Calculated properties

Task: estimate the PET-MAD-S 1.6 (machine-learned potential) result for AlScN2 (space group P-4m2).
Answer: cell volume per atom 12.4 A^3/atom

As measured, unstrained Al2O3 (C2/m) has a volume of 9.37 Å³/atom (diffraction).
Q: What does PET-OMAD-S (machine-learned potential) give for θ-Al2O3 (space group C2/m) (-1% uniaxial strain along [001])?
A: The cell volume per atom is 9.4 A^3/atom.

Q: What does MACE-MPA-0+D3(BJ) (machine-learned potential) give for GaAlP2O8 (space group C2)?
A: The cell volume per atom is 14.3 A^3/atom.

Q: What does GGA-PBE give for Ni3Co3Fe2 (space group R-3m)?
A: The cell volume per atom is 11.3 A^3/atom.

Q: What does LDA give for AlGaInP3 (space group P3m1)?
A: The cell volume per atom is 21.5 A^3/atom.

Q: What does SevenNet-0 (machine-learned potential) give for RuTiSr2O6 (space group I4/m) (ε_biax = +1.6% in the (001) plane)?
A: The cell volume per atom is 12.6 A^3/atom.

Q: What does GGA-PBE give for B7N2P3As2 (space group Imm2)?
A: The cell volume per atom is 10.6 A^3/atom.

Q: What does GGA-PBE give for GeWO5 (space group Pmma)?
A: The cell volume per atom is 11.1 A^3/atom.

Task: estimate the PET-OMat-S (machine-learned potential) result for Zn3SSe2 (space group Immm).
Answer: cell volume per atom 18.5 A^3/atom

Experiment gives ZrNBr (Pmmn) a volume of 21.37 Å³/atom (diffraction).
Q: What does MACE-MPA-0+D3(BJ) (machine-learned potential) give for ZrNBr (space group Pmmn)?
A: The cell volume per atom is 21.1 A^3/atom.

Task: estimate the PET-OMat-S (machine-learned potential) result for Ni2Pd2SeSTe2 (space group P3m1).
Answer: cell volume per atom 18.2 A^3/atom

Task: estimate the GGA-PBE result for Ni2SrP3 (space group P21/c).
Answer: cell volume per atom 19.0 A^3/atom

Task: estimate the PET-OMat-S (machine-learned potential) result for V2BiTaO10 (space group Pm).
Answer: cell volume per atom 14.2 A^3/atom

Q: What does GGA-PBEsol give for NiCoHfSi2 (space group I-4m2) (ε_biax = -2.4% in the (001) plane)?
A: The cell volume per atom is 12.9 A^3/atom.

Q: What does GGA-PBE give for Bi3P (space group Cm)?
A: The cell volume per atom is 31.6 A^3/atom.

Task: estimate the PBE+D3(BJ) result for AlAuSSe (space group P3m1).
Answer: cell volume per atom 23.3 A^3/atom

Q: What does rVV10 give for Pb2Ge2Se3Te3 (space group Cm) (ε_biax = +3% in the (001) plane)?
A: The cell volume per atom is 30.0 A^3/atom.

Task: estimate the AM05 result for Ga4CoTh (space group Cmcm) (-4.5% [001] uniaxial strain).
Answer: cell volume per atom 16.9 A^3/atom

Task: estimate the PET-MAD-S 1.6+D3(BJ) (machine-learned potential) result for AuNaSe (space group P4/nmm).
Answer: cell volume per atom 23.0 A^3/atom

Q: What does r²SCAN+rVV10+SOC give for Ga2Sc2YN5 (space group Imm2)?
A: The cell volume per atom is 11.3 A^3/atom.

Task: estimate the SCAN result for Ga2PAs (space group Pmn21).
Answer: cell volume per atom 21.4 A^3/atom

When unstrained TiO2 (P42/mnm) is measured, the volume is 10.38 Å³/atom (diffraction).
Q: What does GGA-PBE give for TiO2 (space group P3121) (+1% [11-20] uniaxial strain)?
A: The cell volume per atom is 20.1 A^3/atom.

Q: What does PET-MAD-S 1.6+D3(BJ) (machine-learned potential) give for cubic perovskite MgRbF3 (space group Pm-3m)?
A: The cell volume per atom is 13.2 A^3/atom.

Q: What does MACE-MPA-0 (machine-learned potential) give for Ge2SnSiO8 (space group P1) (ε_biax = -0.75% in the (001) plane)?
A: The cell volume per atom is 17.9 A^3/atom.